- Cd<sub>3</sub>Mg<sub>2</sub>S<sub>5</sub> [R3m], substitutional Cu impurity at the Mg site (site 1 of 2), site fraction 1/8: r2SCAN+D4 calculated widest gap near the Fermi level 1.720 eV, calculated gap between filled and empty levels 0.073 eV
- Sr2As5P [Cm]: HSE06 hybrid DFT (remark: doubtful: it includes the strain energy of another functional's geometry) formation energy -0.7 eV/atom
- CsNiI3 [P63/mmc], (10-10) surface, 6.8 Å film: HSE06 hybrid DFT (remark: not the ground state) ionization potential 5.5 eV
- Li2ZrF6 [P-31m], (10-10) surface, 12.9 Å film: HISS calculated band gap 10.2 eV
- AlNbRu<sub>2</sub> [Fm-3m]: rev-vdW-DF2 density of states within about 0.4 eV of the Fermi level 0.119 states/eV per atom
- Ca<sub>3</sub>Zn<sub>4</sub> [C2/m], substitutional Li impurity at the Zn site (8-fold site), site fraction 1/20: GGA-PBEsol substitution energy 0.5 eV
- At<sub>2</sub>CLu<sub>2</sub> [P-3m1]: rev-vdW-DF2 calculated band gap 0.0 eV
- MgZnO2 [I41/amd], (001) surface, 8.5 Å film: HSEsol electron affinity 2.6 eV
- Ba<sub>2</sub>Cu<sub>4</sub>GeSb<sub>3</sub> [C222], substitutional Bi impurity at the Sb site (4-fold site), site fraction 1/9: r2SCAN meta-GGA lattice constant a 6.518 Å, lattice constant b 6.519 Å, lattice constant c 10.75 Å, mean distance from the doped site to its 4 nearest neighbours 2.722 Å, change in volume per atom 0.725 %
- CrF<sub>6</sub>InSc [C2], neutral F vacancy (site 3 of 3), 27-atom simulation cell, with respect to the elemental phases: DFT-LDA (remark: doubtful: it includes the strain energy of another functional's geometry) formation energy 6.0 eV
- BaGe<sub>2</sub>Ru<sub>2</sub> [Fddd], (010)-oriented surface, 7.9 Å slab: HSE06 hybrid DFT (remark: doubtful: it includes the strain energy of another functional's geometry) surface energy 1.6 J/m2
- AuNbV [Cmmm]: HSE12 transverse speed of sound in a polycrystal 2.427 km/s, elastic Debye temperature 322.2 K
- CSnV<sub>2</sub> MAX phase, (11-20)-oriented surface, 7.7 Å slab: rev-vdW-DF2 work function 4.2 eV
- B<sub>2</sub>Mo<sub>3</sub> [P4/mbm], substitutional Ge impurity at the Mo site (6-fold site), 8.33% Ge doping: GGA-PBEsol density of states within about 0.4 eV of the Fermi level 0.501 states/eV per atom
- Bi<sub>3</sub>SbTe<sub>6</sub> [P2<sub>1</sub>/m], substitutional Si impurity at the Bi site (site 2 of 3), site fraction 1/12: HSE06 hybrid DFT calculated widest gap near the Fermi level 0.399 eV, calculated gap between filled and empty levels 0.000 eV
- Ag<sub>3</sub>AlAu<sub>4</sub> [P4/mmm], neutral Ag vacancy (site 1 of 2), 32-atom simulation cell, with respect to the elemental phases: r2SCAN meta-GGA formation energy 0.9 eV
- As<sub>6</sub>Ca<sub>3</sub>Hf<sub>2</sub>Y [C2/m]: MACE-MPA-0 (machine-learned potential) shear modulus (Hill average) 38.80 GPa, Young's modulus (Hill average) 97.54 GPa, Poisson's ratio (Hill average) 0.257, longitudinal speed of sound in a polycrystal 4.485 km/s, transverse speed of sound in a polycrystal 2.566 km/s, elastic Debye temperature 294.9 K
- CuAl2-type NiTa<sub>2</sub>: r2SCAN meta-GGA lattice constant a 6.190 Å, lattice constant c 4.841 Å [expt.: a = 6.197, c = 4.86 Å (diffraction)]
- As<sub>2</sub>Ga<sub>2</sub>In<sub>3</sub>Sb<sub>3</sub> [R3m], (11-20)-oriented surface, 6.6 Å slab: DFT-LDA ionization potential 4.9 eV
- Ba6Sr8Ni [R-3], (11-20) surface, 11.3 Å film: BEEF-vdW density of states within about 0.2 eV of the Fermi level 1.377 states/eV per atom
- HfNb<sub>5</sub>Ta<sub>4</sub> [P4/mmm]: PET-OMAD-S (machine-learned potential) volume 18 Å³/atom
- LaPbPd [P-62m]: vdW-DF3-opt2 (remark: doubtful: it includes the strain energy of another functional's geometry) formation energy -0.8 eV/atom
- AgSbSe [Pnma], (010) surface, 6.4 Å film: PET-OMAD-S+D3(BJ) (machine-learned potential) surface energy 0.5 J/m2
- CHf<sub>2</sub>Ru<sub>6</sub> [Fm-3m]: GGA-PBEsol formation energy -0.3 eV/atom
- Ag<sub>2</sub>Cr<sub>2</sub>S<sub>6</sub>Sb [C2/m]: r2SCAN meta-GGA lattice constant a 6.294 Å, lattice constant b 10.87 Å, lattice constant c 7.590 Å, density 4.212 g/cm³, mean distance to the nearest neighbour 2.383 Å, β of the conventional cell 105.7 °
- SbSi<sub>2</sub>Te<sub>3</sub>Y<sub>6</sub> [P-1], neutral Si vacancy, 36-atom supercell: r2SCAN+SOC density of states within about 0.4 eV of the Fermi level 0.315 states/eV per atom
- La3AuAg3 [Imm2], (010) surface, 9.4 Å film: PET-OMat-S (machine-learned potential) surface energy 0.8 J/m2
- Be<sub>2</sub>LiNaP<sub>2</sub> [P-3m1], substitutional Au impurity at the Be site, site fraction 1/8: r2SCAN meta-GGA (remark: doubtful) substitution energy 1.4 eV
- W4Mo3 [R3m]: EAM (force field) volume 16 Å³/atom
- BaRh2Zn2 [I4/mmm]: r2SCAN meta-GGA density of states within about 0.4 eV of the Fermi level 0.465 states/eV per atom
- Ge<sub>4</sub>Zr<sub>5</sub> [P6<sub>3</sub>/mcm], substitutional Mo impurity at the Zr site (8-fold site), site fraction 1/20: HSE06 hybrid DFT (remark: doubtful) substitution energy 1.0 eV
- Mo<sub>4</sub>TaW<sub>5</sub> [P4/mmm]: TM density of states within about 0.4 eV of the Fermi level 0.495 states/eV per atom